Formula & Space group & Case & Functional & Remark & Result & measured \\
\hline
Na$_{2}$O$_{7}$Te$_{2}$ & #74 & Zn atom occupying a Na lattice site ($\mathrm{Zn_{Na}}$) (site 1 of 2), 1 out of 8 & HSE06 & - & theoretical widest gap near the Fermi level 2.034 eV; theoretical gap between filled and empty levels 0.000 eV & - \\
La2PoH4 & R-3m & - & HSEsol & - & theoretical widest gap near the Fermi level 2.056 eV; theoretical gap between filled and empty levels 2.056 eV & - \\
hexagonal InGaO3 & P63/mmc & - & LMBJ & - & theoretical widest gap near the Fermi level 3.985 eV; theoretical gap between filled and empty levels 3.985 eV & InGaO3 (β-Ga2O3 type, C2/m): band gap 3.3 eV (approximate) \\
ordered MgSnP$_{0.5}$As$_{1.5}$ & #5 & N atom occupying a P lattice site ($\mathrm{N_{P}}$), 1 out of 4 & LDA & - & theoretical widest gap near the Fermi level 0.374 eV; theoretical gap between filled and empty levels 0.374 eV & - \\
HgSn$_{2}$Sr$_{4}$ & #166 & - & r2SCAN & - & theoretical widest gap near the Fermi level 0.286 eV; theoretical gap between filled and empty levels 0.286 eV & - \\
Ga8Te3Se5 & Pm & - & TPSSh & - & theoretical widest gap near the Fermi level 1.246 eV; theoretical gap between filled and empty levels 1.246 eV & - \\
Mg3S2Se & Cc & neutral S vacancy (site 2 of 2), 48-atom cell & HSE06 & - & theoretical widest gap near the Fermi level 2.820 eV; theoretical gap between filled and empty levels 2.820 eV & - \\
HgKRbTe & #216 & Na atom occupying a K lattice site ($\mathrm{Na_{K}}$), 1 out of 8 & DD-r2SCANH & - & theoretical widest gap near the Fermi level 2.772 eV; theoretical gap between filled and empty levels 2.772 eV & - \\
BaV3O8 & P21/m & - & HLE16 & - & theoretical widest gap near the Fermi level 0.953 eV; theoretical gap between filled and empty levels 0.751 eV & - \\
Br$_{2}$I$_{4}$PtRb$_{2}$ & #139 & S atom occupying a Br lattice site ($\mathrm{S_{Br}}$), 1 out of 8 & MN15 & doubtful: the cell's symmetry or starting geometry may have kept it from a lower structure & theoretical widest gap near the Fermi level 2.650 eV; theoretical gap between filled and empty levels 2.650 eV & - \\
Al$_{6}$As$_{6}$GaP & #160 & neutral antisite P on the Al sublattice ($\mathrm{P_{Al}}$) (site 5 of 6), supercell size: 42 atoms & OFR2 & - & theoretical widest gap near the Fermi level 0.557 eV; theoretical gap between filled and empty levels 0.316 eV & - \\
ordered Sn$_{0.8}$Ge$_{0.2}$S$_{0.8}$Se$_{1.2}$ & #156 & neutral S vacancy ($\mathrm{V_{S}}$) (site 1 of 4), supercell size: 45 atoms & HSE06+D3(BJ) & doubtful: the cell, or its vacuum, may be too small for this result & theoretical widest gap near the Fermi level 0.972 eV; theoretical gap between filled and empty levels 0.972 eV & - \\
Al$_{3}$InN$_{6}$Sc$_{2}$ & #164 & neutral antisite Sc on the Al sublattice ($\mathrm{Sc_{Al}}$) (site 2 of 2), supercell size: 48 atoms & B1WC & - & theoretical widest gap near the Fermi level 2.239 eV; theoretical gap between filled and empty levels 2.239 eV & - \\
BaLi$_{2}$SSe$_{3}$Si & #8 & Br atom occupying a Se lattice site ($\mathrm{Br_{Se}}$) (site 1 of 2), 1 out of 12 & r2SCANh & - & theoretical widest gap near the Fermi level 1.571 eV; theoretical gap between filled and empty levels 1.381 eV; net spin moment of the cell 1 μB; largest spin moment on one atom 0.276 μB & - \\
kagome-staircase nickel orthovanadate & - & Ga atom occupying a vanadium lattice site ($\mathrm{Ga_{V}}$), 1 out of 4 & r2SCAN & - & theoretical widest gap near the Fermi level 0.647 eV; theoretical gap between filled and empty levels 0.000 eV & undoped Ni3V2O8 (Kagome staircase, Cmce): band gap 2.29 eV (single crystal, 300 K, optical absorption) \\
β-selenium dioxide & #26 & Ir atom occupying a Se lattice site ($\mathrm{Ir_{Se}}$) (site 2 of 2), 1 out of 8 & HSE06 & - & theoretical widest gap near the Fermi level 2.759 eV; theoretical gap between filled and empty levels 2.759 eV; net spin moment of the cell 1 μB; largest spin moment on one atom 0.368 μB & - \\
potassium calcium bromide & #148 & neutral antisite Br on the Ca sublattice ($\mathrm{Br_{Ca}}$), supercell size: 30 atoms & PBEsol & - & theoretical widest gap near the Fermi level 3.281 eV; theoretical gap between filled and empty levels 0.418 eV & - \\
ordered GeHf$_{0.5}$Ti$_{0.5}$O$_{3}$ & #160 & neutral O vacancy ($\mathrm{V_{O}}$) (site 1 of 2), supercell size: 40 atoms & r2SCANh+SOC & - & theoretical widest gap near the Fermi level 1.904 eV; theoretical gap between filled and empty levels 1.904 eV & - \\
CaB4O7 & Pmn21 & Sb substituting for Ca, 1 in 4 & HSE06 & - & theoretical widest gap near the Fermi level 3.612 eV; theoretical gap between filled and empty levels 1.519 eV; net spin moment of the cell 1 μB; largest spin moment on one atom 0.262 μB & - \\
Cd$_{5}$HgSe$_{6}$ & #157 & Au atom occupying a Cd lattice site ($\mathrm{Au_{Cd}}$) (site 2 of 2), 1 out of 15 & TASK & - & theoretical widest gap near the Fermi level 1.207 eV; theoretical gap between filled and empty levels 0.000 eV & - \\
ordered Sn$_{0.8}$Ge$_{0.2}$SSe & - & neutral antisite Se on the S sublattice ($\mathrm{Se_{S}}$) (site 4 of 5) in a sheet, supercell size: 30 atoms & HSEsol & - & theoretical widest gap near the Fermi level 1.336 eV; theoretical gap between filled and empty levels 1.336 eV & - \\
CdPb$_{3}$SSe$_{3}$ & - & neutral antisite Se on the S sublattice ($\mathrm{Se_{S}}$) in a sheet, supercell size: 32 atoms & HISS & - & theoretical widest gap near the Fermi level 1.828 eV; theoretical gap between filled and empty levels 1.828 eV & - \\
post-perovskite magnesium metagermanate & - & Ti atom occupying a Mg lattice site ($\mathrm{Ti_{Mg}}$), 1 out of 6 & HSE06 & doubtful: the moment doesn't fit the electron count, so bands are partly filled on this k-mesh & theoretical widest gap near the Fermi level 3.418 eV; theoretical gap between filled and empty levels 0.000 eV; net spin moment of the cell 1.75 μB; largest spin moment on one atom 1.445 μB & undoped MgGeO3 (Pbca): optical gap 5.68 eV (polycrystal, 295 K, diffuse reflectance) \\
In2Ge2O7 & Fd-3m & Te substituting for O (2-fold site), 1 in 28 & HSE06 & - & theoretical widest gap near the Fermi level 1.108 eV; theoretical gap between filled and empty levels 1.108 eV & undoped In2Ge2O7 (C2/m): band gap 4.43 eV \\
As$_{2}$LiO$_{7}$Sc & #5 & - & ωB97X & - & theoretical widest gap near the Fermi level 11.11 eV; theoretical gap between filled and empty levels 11.11 eV & - \\
SrSn2As2 & R-3m & - & HSE06 & - & theoretical widest gap near the Fermi level 0.249 eV; theoretical gap between filled and empty levels 0.249 eV & - \\
beta-molybdenum disilicide & #180 & - & HSE06 & - & theoretical widest gap near the Fermi level 0.554 eV; theoretical gap between filled and empty levels 0.554 eV & - \\
Ba2V3O9 & P21 & Sr substituting for Ba (10-fold site), 1 in 4 & PBEsol & - & theoretical widest gap near the Fermi level 1.831 eV; theoretical gap between filled and empty levels 0.039 eV & - \\
Zn3Al2Zr3N8 & Cm & neutral Zn interstitial, 32-atom cell & HSE03 & - & theoretical widest gap near the Fermi level 1.246 eV; theoretical gap between filled and empty levels 0.951 eV & - \\
ordered Ga$_{0.5}$Al$_{0.5}$P$_{0.25}$As$_{0.75}$ & #42 & Te atom occupying an As lattice site ($\mathrm{Te_{As}}$) (site 1 of 2), 1 out of 12 & r2SCAN+D3(BJ)-ATM & - & theoretical widest gap near the Fermi level 1.558 eV; theoretical gap between filled and empty levels 0.000 eV & - \\
NaLaSe2 & R-3m & neutral La vacancy, 52-atom cell & HSE06 & - & theoretical widest gap near the Fermi level 2.328 eV; theoretical gap between filled and empty levels 0.474 eV; net spin moment of the cell 3 μB; largest spin moment on one atom 0.388 μB & - \\
AuIN$_{2}$Sr$_{4}$ & #166 & neutral Au vacancy ($\mathrm{V_{Au}}$), supercell size: 32 atoms & BEEF-vdW & - & theoretical widest gap near the Fermi level 0.625 eV & - \\